Q: What does HISS give for the (110) surface of MoIr2Al (P4/mmm) (8.0 Å film)?
A: The workfunction is 4.83 eV.

Q: What does r2SCAN give for In4MnRh5 (#123)?
A: The density of electronic states g(E) within roughly 0.2 eV on either side of the Fermi level is 0.315 states/eV per atom, the spin polarisation near the Fermi level is 8.95 % and the maximum site-projected spin moment is 4.117 μB.

Task: estimate the r2SCAN+SOC result for the (110) surface of WMoGe2Si2 (P4/mmm) (4.6 Å film) (remark: doubtful: it includes the strain energy of another functional's geometry).
Answer: surface energy σ 2.01 J/m²

Task: estimate the r2SCAN result for O6SnTa2 (#12).
Answer: effective mass of electrons 0.97 m₀

Q: What does r2SCAN+SOC give for a neutral missing Sc atom in InN7Sc6 (#148) (28-atom host supercell) (remark: doubtful: the moment doesn't fit the electron count, so bands are partly filled on this k-mesh)?
A: The calculated largest eigenvalue gap in the neighborhood of the Fermi level is 1.300 eV and the calculated energy gap between occupied and unoccupied states is 0.000 eV.

Q: What does PBEsol give for L10 CoPt (P4/mmm)?
A: The density of electronic states g(E) within roughly 0.4 eV on either side of the Fermi level is 1.170 states/eV per atom, the spin polarisation near the Fermi level is -53.51 % and the maximum site-projected spin moment is 1.845 μB.
In experiments on it, the ordered moment is 1.7 μB (for Co, on a powder).

Task: estimate the HSE06 result for the (10-10) face of potassium chromium disulfide (#164) (film thickness 6.2 Å).
Answer: net magnetic moment μ 0.75 Bohr magnetons per atom

Q: What does r2SCAN+D3(BJ)-ATM+SOC give for Sr substituting for K (8-fold site) in K3ZnF6 (I4/m) (1 in 9)?
A: The density of electronic states g(E) within roughly 0.4 eV on either side of the Fermi level is 0.508 states/eV per atom.

Q: What does r2SCAN give for the (110) surface of Pt4Ni (I4/m) (8.6 Å film)?
A: The density of electronic states g(E) within roughly 0.2 eV on either side of the Fermi level is 1.378 states/eV per atom, the spin polarisation near the Fermi level is -23.01 % and the maximum site-projected spin moment is 1.043 μB.

Q: What does PBEsol give for the (100) face of PdPt2Ta (#59) (film thickness 13.6 Å)?
A: The surface energy σ is 2.16 J/m².

Task: estimate the PBEsol result for the (11-20) face of BiCl6CsMn (#149) (film thickness 10.2 Å).
Answer: surface energy σ 0.17 J/m²

Q: What does PET-OMAD-S (machine-learned potential) give for Ga3Zr5 (#140)?
A: The arithmetic mean of the Voigt and Reuss shear moduli is 40.36 GPa, the aggregate Young's modulus Y (VRH) is 107.1 GPa, the C11 is 185.8 GPa, the C12 is 84.14 GPa, the C13 is 57.85 GPa and the C33 is 165.8 GPa.